formula	symmetry	system	theory	remark	result	experiment
Pb2TiRuO6	P4/mmm	-	TPSS	doubtful: it includes the strain energy of another functional's geometry	formation energy -1.67 eV/atom	-
lithium gallium sulfide	#4	+2.4% uniaxial strain along [100]	DFT (PBEsol)	-	calculated smallest direct gap 2.275 eV	LiGaS2 (Pna21): optical gap = 4.02 eV (at 80 K, from a Tauc plot of absorption, on a single crystal)
magnesium selenate	#63	-	CHGNet 0.3.0 (machine-learned potential)	without LO-TO splitting	highest zone-center phonon frequency 839 cm-1	-
perovskite cesium cadmium fluoride	-	+1.2% shear strain between [001] and [110]	SevenNet-0 (machine-learned potential)	-	energy relative to the unstrained cell 0.172 meV/atom; shear stress 0.241 GPa	-
Pt3TeSe3S2	R3	-	DFT (PBEsol)	-	lattice constant a 6.469 Å; density 9.294 g/cm³; mean distance to the nearest neighbour 2.470 Å	-
Sn2PtSe6	P-3m1	-	PBE+D3(BJ)	-	volume 23.4 Å³/atom	-
MnFeCo6	P4/mmm	-	MACE-MPA-0 (machine-learned potential)	-	bulk modulus 144 GPa	-
Ir3Si	#221	-	r2SCAN meta-GGA	-	volume 13.8 Å³/atom	-